Computed values

compound  symmetry  system  method  computed E_gap [eV]  expt.
LaZnGa  P63/mmc  -  HISS  0.0  -
ordered Sr2.5Ca0.5Cd2  P4/mmm  (001)-plane biaxial strain: +2%, cell clamped out of plane  DFT (LDA)  0.0  -
Al1 Ga7 Se7 Te1  P3m1  -  GW (G0W0@r2SCAN)  1.8  -
ZrIrSb (zirconium iridium antimonide)  P-62m  -  DFT-HSE06  0.0  ZrIrSb (F-43m): optical gap 1.9 eV (diffuse reflectance)
B3Al5As3Bi5  R3m  -  DFT-r2SCAN  0.0  -
Fe4PtPdNi2 intermetallic  Cmmm  external pressure of 10 GPa  PBEsol+DMFT  0.0  -
La2Ru3CoAl4 intermetallic  P-4m2  -  HSE12s  0.0  -
C8H6Se2  P2_1/c  external pressure of 4 GPa  DFT (LDA)  1.9  -
F6 Ge1 K2 Mn1  R-3  (0001)-plane biaxial strain: +2%, cell clamped out of plane  WC  2.3  -
HgMoF6  P63/mmc  -  DFT-HSE06  0.8  -
hexagonal Ta2N  P-31m  (0001)-plane biaxial strain: +1.5%, cell clamped out of plane  rSCAN  0.0  unstrained Ta2N (phase not stated): band gap 0 eV (metallic, no gap)
FeIr4Ni2Pd intermetallic  Pm  -  DFT-PBEsol  0.0  -
Pd3Pt  P63/mmc  -  WC  0.0  -
Pt2 S3 Se3 Ta1  Cm  -  HSE06+D3(BJ)  0.0  -
MoCr2InB4 (molybdenum chromium indium boride)  Pmmm  -  DFT-HSE06  0.0  -
Ag2HgGeS4  I-42m  -  GW (G0W0@HSE06)  1.4  -
V2CoIrSi2 (vanadium cobalt iridium silicide)  P-4m2  uniaxial [110] strain of +2%  B1WC  1.1  -
Ag3P11 (silver phosphide)  Cm  -  DFT-HSE06  1.5  -
C1 Ge1 Si4  Imm2  uniaxial [010] strain of +0.8%  DFT-PBEsol  0.0  -
Hf1 S2 Se2 Ta1  C2/m  (100) in-plane biaxial strain of -2.25%  OFR2  0.0  -
Cu2ZrO3 (copper zirconium oxide)  P2_1/m  -  r2SCAN+D3(BJ)  1.3  -
C10H6Se2  P-1  -  DD-r2SCANH  4.1  -
InAl3STe5  Cm  on the lattice of InSb3STe5  rVV10  0.6  -
Cr2NiCu intermetallic  P4/mmm  -  DFT-HSE06  0.0  -
CrAu6In intermetallic  P4/mmm  antiferromagnetic order between adjacent (100) planes  DFT-r2SCAN  0.0  -
Al3 As2 In1 P2  Cmm2  -  DFT-HSE06  2.0  -
C12H11Cl3CoN6  P-1  -  r2SCAN+rVV10  1.9  -
C2 Hg1 N2 Se2  P2_1/c  -  PBEsol+D3(BJ)  2.1  -
HfGa12  Fm-3m  -  DFT-r2SCAN  0.0  -
ZnWO4  P2/c  at 10 GPa  DSH  5.3  -
VAs (vanadium arsenide)  I4_1md  -  DFT-HSE06  0.0  VAs (Pnma): band gap 0 eV (metallic, no gap)
NiSi  Pmmn  +1.2% shear strain between [100] and [001]  DFT-HSE06  0.0  unstrained NiSi (Pnma): band gap 0 eV (metallic, no gap)